Computed values

DFT (r2SCAN) predicts that tetragonal InIrO₄ (No. 109) (on the lattice of IrAlO4) has an average nearest-neighbour interatomic distance of 1.860 Å and a ⟨d⟩ from the In site to its 6 NNs of 1.979 Å.
DFT (PBEsol) predicts that tetragonal CuAu₃Cl₄ (No. 121) (on the lattice of Ag3CuCl4) has an average nearest-neighbour interatomic distance of 2.382 Å and a ⟨d⟩ from the Au site to its 4 NNs of 2.555 Å.
DFT (r2SCAN) gives monoclinic Ga₂BaO₄ (No. 4) (on the lattice of SrGa2O4) an average nearest-neighbour interatomic distance of 1.923 Å and a Ba-site bond distance averaged over the first neighbor shell of 2.686 Å.
DFT (r2SCAN) gives rhombohedral RhZnF₆ (No. 148) (+2.4% biaxial strain in the (0001) plane, other dimensions held) an average nearest-neighbour interatomic distance of 1.935 Å, a minimum first-shell distance around Rh of 1.923 Å and a maximum distance from Rh to its first-shell neighbors of 1.923 Å.
HSE06+D3 gives triclinic AuAgN₄Te₂ (No. 2) (+1.5% uniaxial strain along [010], other dimensions held) an average nearest-neighbour interatomic distance of 1.848 Å, a minimum first-shell distance around Te of 2.565 Å and a maximum distance from Te to its first-shell neighbors of 2.682 Å.
DFT (PBEsol) gives orthorhombic AgYSrSe₃ (No. 63) (on the lattice of SrLaAgSe3) an average nearest-neighbour interatomic distance of 2.747 Å and a ⟨d⟩ from the Y site to its 6 NNs of 2.942 Å.
DFT (r2SCAN) predicts that orthorhombic SnAgBaSb (No. 63) (on the lattice of BaCuSnSb) has an average nearest-neighbour interatomic distance of 2.915 Å and a ⟨d⟩ from the Ag site to its 5 NNs of 2.750 Å.
hybrid DFT (HSE06) gives monoclinic Cu2SiS3 (Cc) (+1.8% shear strain between [010] and [100]) an average nearest-neighbour interatomic distance of 2.178 Å, a minimum first-shell distance around S of 2.089 Å and a maximum distance from S to its first-shell neighbors of 2.394 Å.
DFT (r2SCAN) gives orthorhombic CdBaF₄ (No. 36) (on the lattice of BaMgF4) an average nearest-neighbour interatomic distance of 2.200 Å and a ⟨d⟩ from the Cd site to its 6 NNs of 2.157 Å.
DFT (PBEsol) gives MgCuZn2 (I-4m2) (on the lattice of MgAgZn2) an average nearest-neighbour interatomic distance of 2.786 Å and a ⟨d⟩ from the Cu site to its 12 NNs of 2.821 Å.
DFT (r2SCAN) predicts that 3R-AlCuO₂ (+3% biaxial strain in the (10-10) plane, other dimensions held) has an average nearest-neighbour interatomic distance of 1.916 Å, a minimum first-shell distance around O of 1.914 Å and a maximum distance from O to its first-shell neighbors of 1.949 Å.
DFT (r2SCAN) gives rhombohedral Cu₃Zr₂Si (No. 166) (on the lattice of Zr2Rh3Si) an average nearest-neighbour interatomic distance of 2.606 Å and a ⟨d⟩ from the Cu site to its 12 NNs of 2.790 Å.
DFT (r2SCAN) gives trigonal MoNaCsCl₆ (No. 149) (+2.4% biaxial strain in the (0001) plane, other dimensions held) an average nearest-neighbour interatomic distance of 2.576 Å, a minimum first-shell distance around Na of 2.847 Å and a maximum distance from Na to its first-shell neighbors of 2.847 Å.
DFT (PBEsol) predicts that Ta3W2N5 (P-6m2) (on the lattice of Ta3Nb2N5) has an average nearest-neighbour interatomic distance of 2.214 Å and a ⟨d⟩ from the W site to its 6 NNs of 2.204 Å.
DFT (r2SCAN) predicts that La2SH4 (R-3m) (on the lattice of Ac2SH4) has an average nearest-neighbour interatomic distance of 2.554 Å and a ⟨d⟩ from the La site to its 7 NNs of 2.549 Å.
DFT (r2SCAN) gives YZrIn (P63/mmc) (on the lattice of ScZrIn) an average nearest-neighbour interatomic distance of 2.965 Å and a ⟨d⟩ from the Y site to its 11 NNs of 3.147 Å.
DFT (r2SCAN) predicts that YAu2Si2 (I4/mmm) (+2.25% shear strain between [110] and [001]) has an average nearest-neighbour interatomic distance of 2.566 Å, a minimum first-shell distance around Y of 3.185 Å and a maximum distance from Y to its first-shell neighbors of 3.347 Å.
DFT (r2SCAN) gives Sn5SSe3Te (R3m) (on the lattice of Pb5SSe3Te) an average nearest-neighbour interatomic distance of 2.922 Å and a ⟨d⟩ from the Sn site to its 6 NNs of 3.117 Å.
DFT (PBEsol) predicts that trigonal CrInCaF₆ (No. 149) (on the lattice of CaInVF6) has an average nearest-neighbour interatomic distance of 2.049 Å and a ⟨d⟩ from the Cr site to its 6 NNs of 1.919 Å.
DFT (r2SCAN) predicts that triclinic Ba₂Te₂SeS (No. 1) (remark: doubtful: the k-mesh, or the interpolation on it, may be too coarse) has an average nearest-neighbour interatomic distance of 2.835 Å, a mean nearest-neighbour distance of Se of 2.684 Å and a mean nearest-neighbour distance of Te of 2.575 Å.
DFT (r2SCAN) gives cubic NiScAs (No. 216) (on the lattice of ScPdAs) an average nearest-neighbour interatomic distance of 2.643 Å and a ⟨d⟩ from the Ni site to its 8 NNs of 2.643 Å.
rev-vdW-DF2 gives rhombohedral Sb₂Se₂Te (No. 166) (-3% uniaxial strain along [0001], other dimensions held) an average nearest-neighbour interatomic distance of 2.896 Å, a minimum first-shell distance around Sb of 2.833 Å and a maximum distance from Sb to its first-shell neighbors of 3.150 Å.
DFT (r2SCAN) predicts that rhombohedral Ga₅PAsSb₃ (No. 160) (on the lattice of Al5PAsSb3) has an average nearest-neighbour interatomic distance of 2.517 Å and a ⟨d⟩ from the Ga site to its 4 NNs of 2.575 Å.
DFT (r2SCAN) predicts that monoclinic CdHg₂SeTe₂ (No. 8) (on the lattice of Hg2ZnSeTe2) has an average nearest-neighbour interatomic distance of 2.662 Å and a ⟨d⟩ from the Cd site to its 4 NNs of 2.721 Å.
DFT (r2SCAN) gives tetragonal ZnSiAs₂ (No. 122) (on the lattice of ZnSiP2) an average nearest-neighbour interatomic distance of 2.291 Å and a ⟨d⟩ from the As site to its 4 NNs of 2.307 Å.
DFT (r2SCAN) gives ferroelectric NbLiO₃ (+2% biaxial strain in the (0001) plane, other dimensions held) an average nearest-neighbour interatomic distance of 1.931 Å, a minimum first-shell distance around Li of 2.129 Å and a maximum distance from Li to its first-shell neighbors of 2.257 Å.
r2SCAN+rVV10 gives monoclinic SnCaCl₄ (No. 12) (on the lattice of CaSnBr4) an average nearest-neighbour interatomic distance of 2.795 Å and a ⟨d⟩ from the Cl site to its 3 NNs of 2.832 Å.
DFT (r2SCAN) gives orthorhombic AuPtMo₂ (No. 65) (on the lattice of Nb2PtAu) an average nearest-neighbour interatomic distance of 2.824 Å and a ⟨d⟩ from the Mo site to its 12 NNs of 2.871 Å.
hybrid DFT (HSE06) predicts that PbCd3S4 (Cm) (+3% biaxial strain in the (100) plane, other dimensions held) has an average nearest-neighbour interatomic distance of 2.598 Å, a minimum first-shell distance around Cd of 2.550 Å and a maximum distance from Cd to its first-shell neighbors of 2.713 Å.
r2SCAN+D3(BJ) gives 2H-WS₂ (+3.6% shear strain between [0001] and [11-20]) an average nearest-neighbour interatomic distance of 2.403 Å, a minimum first-shell distance around S of 2.403 Å and a maximum distance from S to its first-shell neighbors of 2.406 Å.
HSE06+D3 predicts that GaS (R-3m) (+0.75% shear strain between [11-20] and [0001]) has an average nearest-neighbour interatomic distance of 2.329 Å, a minimum first-shell distance around S of 2.329 Å and a maximum distance from S to its first-shell neighbors of 2.330 Å.
DFT (PBEsol) predicts that tetragonal Cu₂SrO₂ (No. 141) has an average nearest-neighbour interatomic distance of 1.953 Å, a cell length a of 5.419 Å and a mean interatomic distance between strontium and its 6 nearest neighbouring atoms of 2.617 Å. As measured, it has a = 5.469, c = 9.826 Å (powder).